DFT results

PBEsol gives LiFePO4 (space group Pnma) (+1% uniaxial strain along [100]) (remark: not the ground state) a net magnetic moment of 0.6 μB per atom. Experimentally, unstrained LiFePO4 (orthorhombic olivine, Pnma) has a saturation moment per atom of 0.6286 μB (single crystal, in a saturating field, 5 K, pulsed-field magnetization).